AgTi₃ (space group Pm3̄n, no. 223) by r2SCAN-L => ΔHf 0.06 eV per atom
calcite (CaCO₃) by MN12-SX => calculated electronic band gap 7.12 eV
HgCd₂ZnSe₄ (space group Pmm2, no. 25) by DFT-PBEsol => softest optical mode frequency at q = 0 (negative if unstable) 24.78 cm-1, κl,avg (300 K) 1.975 W m⁻¹ K⁻¹, mean phonon thermal conductivity κph at room temperature, excluding phonon-isotope scattering 1.991 W m⁻¹ K⁻¹
Ga₃Ti₄Y₄Ge (space group I4mm, no. 107), at the lattice parameters of Y₄Ti₄Si₃Ge by DFT-r2SCAN => mean density of states in a window of roughly ±0.4 eV centred on EF 1.053 states/eV per atom
L12 Pt₃Ti by rSCAN => average electron speed at the Fermi level 2.657 10⁵ m/s
Cu₃Ni₂Ag (space group P6/mmm, no. 191) by AM05 => volume per atom 12.7 A^3/atom
In₄CdSb₄Se (space group R3m, no. 160) by DFT-r2SCAN (remark: without LO-TO splitting) => maximum zone-center phonon frequency (no LO-TO splitting) 202 cm-1
MgZn5S2Se4 (space group Cm) by MACE-MPA-0 (machine-learned potential) => ΔHf -0.84 eV per atom
AlInCu₂O₄ (space group P2/m, no. 10) by mBJ => electron band mass 0.64 m_0
SiGeSb (space group P3̄m1, no. 164) by DFT-HSE06 => mean density of states in a window of roughly ±0.2 eV centred on EF 0.026 states/eV per atom
Zn₂Pt₂Ba (space group I4/mmm, no. 139), under an applied pressure of 1 GPa by DFT-PBEsol => softest optical mode frequency at q = 0 (negative if unstable) 60.04 cm-1
K3AlP2 (space group Ibam) by DFT-r2SCAN => distance from potassium to the furthest atom in its first coordination sphere 3.842 Å
MoPt2-type VPt2 (space group Immm), -2.25% biaxial strain in the (010) plane by rev-vdW-DF2 => volume per atom 14.2 A^3/atom; vs expt.: unstrained VPt2 (Immm): volume 14.39 Å³/atom (diffraction)
Al₃Pt₂ (space group I4/mmm, no. 139), at the lattice parameters of Ru₂Al₃ by DFT-HSE06 (remark: without LO-TO splitting) => maximum zone-center phonon frequency (no LO-TO splitting) 397 cm-1
NaCu3SSe (space group P3m1) by DFT-PBEsol => electron band mass 0.25 m_0
Al2S3 (space group C2/m), -2% biaxial strain in the (001) plane by HSE06+D3(BJ) => calculated direct gap Eg,dir 3.301 eV, strain energy 7.398 meV/atom, mean in-plane stress σ∥ (positive = tensile) -2.826 GPa; vs expt.: unstrained Al2S3 (P61): band gap 4.1 eV